Calculated properties

According to r2SCAN meta-GGA, orthorhombic HfGdLiO<sub>4</sub> (Pnnm) (remark: the magnetic order is undecided) has a largest atomic magnetic moment of 6.85 μ_B, a volume magnetization μ<sub>0M</sub> of 0.93 T and a min(E<sub>non</sub>-FM) − E<sub>FM</sub> of 0.0 meV per magnetic atom.
At the r2SCAN+U level, monoclinic CrSc<sub>2</sub>ZnO<sub>6</sub> (P2<sub>1</sub>/c) shows a largest atomic magnetic moment of 1.66 μ_B, a volume magnetization μ<sub>0M</sub> of 0.00 T and a min(E<sub>non</sub>-FM) − E<sub>FM</sub> of -24 meV per magnetic atom.
According to r2SCAN+U, tetragonal lithium manganese(III) oxide has a largest atomic magnetic moment of 3.30 μ_B, a volume magnetization μ<sub>0M</sub> of 0.00 T and a min(E<sub>non</sub>-FM) − E<sub>FM</sub> of -57 meV per magnetic atom. In the lab, LiMnO2 (Pmmn) shows an ordered moment of 3.69 μB (for Mn, 11 K, neutron powder diffraction).
At the r2SCAN meta-GGA level, trigonal Zr<sub>2</sub>Fe<sub>3</sub>NaO<sub>9</sub> (P-3c1) shows a largest atomic magnetic moment of 3.72 μ_B, a volume magnetization μ<sub>0M</sub> of 0.00 T and a min(E<sub>non</sub>-FM) − E<sub>FM</sub> of -243 meV per magnetic atom.
According to r2SCAN+U, quadruple perovskite Fe<sub>4</sub>Cu<sub>3</sub>NdO<sub>12</sub> (remark: 4f moments left out) has a largest atomic magnetic moment of 3.91 μ_B, a volume magnetization μ<sub>0M</sub> of 0.00 T and a min(E<sub>non</sub>-FM) − E<sub>FM</sub> of -192 meV per magnetic atom.
According to r2SCAN meta-GGA, orthorhombic Pd<sub>2</sub>CuF<sub>6</sub> (Pbca) has a largest atomic magnetic moment of 1.36 μ_B, a volume magnetization μ<sub>0M</sub> of 0.00 T and a min(E<sub>non</sub>-FM) − E<sub>FM</sub> of -64 meV per magnetic atom.
According to DFT (PBEsol), cubic GaMn<sub>8</sub>Ti<sub>7</sub> (Pm-3m) has a largest atomic magnetic moment of 1.14 μ_B, a volume magnetization μ<sub>0M</sub> of 0.39 T, an absolute spin polarisation at the Fermi level of 60 % and a min(E<sub>non</sub>-FM) − E<sub>FM</sub> of 15 meV per magnetic atom.
At the r2SCAN meta-GGA level, triclinic Ta<sub>2</sub>NdRbO<sub>6</sub> (P1) (remark: 4f moments left out; the magnetic order is undecided) shows a largest atomic magnetic moment of 0.08 μ_B, a volume magnetization μ<sub>0M</sub> of 0.01 T and an absolute spin polarisation at the Fermi level of 5 %.
At the r2SCAN meta-GGA level, Ti3Mn (Fm-3m) shows a largest atomic magnetic moment of 3.39 μ_B, a volume magnetization μ<sub>0M</sub> of 0.22 T and an absolute spin polarisation at the Fermi level of 74 %.
At the r2SCAN meta-GGA level, hexagonal Ru<sub>7</sub>La<sub>3</sub> (P-6m2) (remark: the magnetic order is undecided) shows a largest atomic magnetic moment of 0.77 μ_B, a volume magnetization μ<sub>0M</sub> of 0.09 T, an absolute spin polarisation at the Fermi level of 17 % and a min(E<sub>non</sub>-FM) − E<sub>FM</sub> of 2.3 meV per magnetic atom.
At the r2SCAN meta-GGA level, triclinic Cr<sub>4</sub>Si<sub>3</sub> (P-1) (remark: the magnetic order is undecided) shows a largest atomic magnetic moment of 2.73 μ_B, a volume magnetization μ<sub>0M</sub> of 0.16 T, an absolute spin polarisation at the Fermi level of 18 % and a min(E<sub>non</sub>-FM) − E<sub>FM</sub> of -43 meV per magnetic atom.
At the r2SCAN meta-GGA level, cubic Co<sub>4</sub>H (Pm-3m) shows a largest atomic magnetic moment of 2.15 μ_B, a volume magnetization μ<sub>0M</sub> of 1.79 T, an absolute spin polarisation at the Fermi level of 74 % and a min(E<sub>non</sub>-FM) − E<sub>FM</sub> of 117 meV per magnetic atom.
At the r2SCAN+U level, tetragonal CrGe<sub>2</sub>O<sub>6</sub> (P4<sub>2</sub>/mnm) (remark: the magnetic order is undecided) shows a largest atomic magnetic moment of 1.75 μ_B, a volume magnetization μ<sub>0M</sub> of 0.00 T and a min(E<sub>non</sub>-FM) − E<sub>FM</sub> of 0.0 meV per magnetic atom.
According to r2SCAN+U, monoclinic FeLi<sub>2</sub>O<sub>3</sub> (C2/m) has a largest atomic magnetic moment of 3.45 μ_B, a volume magnetization μ<sub>0M</sub> of 0.93 T and a min(E<sub>non</sub>-FM) − E<sub>FM</sub> of 2 meV per magnetic atom.
At the r2SCAN meta-GGA level, tetragonal In<sub>2</sub>CuNiCo<sub>2</sub>Sc<sub>2</sub> (P-4m2) shows a largest atomic magnetic moment of 1.50 μ_B, a volume magnetization μ<sub>0M</sub> of 0.00 T, an absolute spin polarisation at the Fermi level of 0.00 % and a min(E<sub>non</sub>-FM) − E<sub>FM</sub> of -5 meV per magnetic atom.
At the r2SCAN+rVV10 level, tetragonal Nb<sub>2</sub>CeSb<sub>4</sub> (P4/mmm) (remark: the magnetic order is undecided) shows a largest atomic magnetic moment of 0.98 μ_B, a volume magnetization μ<sub>0M</sub> of 0.02 T and an absolute spin polarisation at the Fermi level of 22 %.